Simulation summary

When a (001)-oriented slab of MgCuAl2 (thickness ≈ 11 Å, Tl substituted for the outermost Al) is calculated with LDA, the theoretical band gap is 0.00 eV.
We ran PET-OMat-S (machine-learned potential) on Cs2ZrPAs in Immm, orthorhombic (remark: doubtful: it relaxed to a cell whose proportions differ from the given one's by over 8%) and found that its energy of formation is -0.32 eV/atom.
When a (0 1 0)-oriented TiVSi4 surface in Amm2, orthorhombic (d_slab = 3.5 Å) is calculated with PBEsol, the work function is 4.59 eV.
When CaSi (Cmcm) is measured, the formation enthalpy is -0.514 eV per atom (give or take 0.023, at 298 K, from vapour pressures by Knudsen effusion). We ran r2SCAN on CrB-type CaSi in Cmcm (remark: doubtful: it includes the strain energy of another functional's geometry) and found that its energy of formation is -0.59 eV/atom.
When PbSi2N4 in R3m, rhombohedral is calculated with GFN1-xTB (tight binding), the bulk modulus is 158 GPa.
When a neutral Li vacancy (site 1 of 2) in Li2CuMoWO8 in P1 (26-atom cell) is calculated with r2SCAN, the theoretical widest gap near the Fermi level is 1.212 eV and the theoretical gap between filled and empty levels is 0.020 eV.
When InGaPSb in R3m is calculated with PBEsol, the density of states within about 0.2 eV of the Fermi level is 0.149 states/eV per atom.
We ran PBEsol on Ti2VFe3 in P-3m1, trigonal and found that its net moment is 0.10 μB/atom.
As measured, Cu2O (Pn-3m) has a = 4.27 Å (cuprite, 299 K). We ran PBEsol on cuprite copper(I) oxide and found that its lattice constant a is 4.222 Å.
We ran r2SCAN on a (10-10)-oriented CoNi2Si6 surface in P-3m1, trigonal (d_slab = 9.8 Å) (remark: doubtful: it includes the strain energy of another functional's geometry) and found that its surface energy is 1.78 J/m2.
When a neutral Ge antisite on the Si site in Mg2GeSiN4 in P2_1, monoclinic (32 atoms per supercell, pure elements as reference) is calculated with PBE+D3(BJ) (remark: doubtful: it includes the strain energy of another functional's geometry), the defect formation energy is 2.85 eV.
We ran PBEsol on the (111) surface of α-Sn in Fd-3m (15.1 Å film, hydrogen-capped) and found that its work function is 4.50 eV.
We ran PBEsol on CdAlGaSe4 in I-4, tetragonal and found that its bulk modulus is 37 GPa.
We ran PBEsol on the neutral Si vacancy in WSiC2 in P6_3mc, hexagonal (simulation box of 32 atoms) and found that its mean outward shift of the defect site's first shell of neighbours is 0.202 Å and its largest shift of a host atom is 0.337 Å.
We ran rev-vdW-DF2 on a free-standing 2D crystal of MnP2GeSe6 in C2, monoclinic (1 ML) and found that its ionization energy is 5.23 eV.
We ran MACE-MPA-0 (machine-learned potential) on the neutral Al vacancy (site 4 of 4) in ordered AlAs0.25Sb0.75 in Cm, monoclinic (32 atoms per supercell, pure elements as reference) and found that its defect formation energy is 1.57 eV.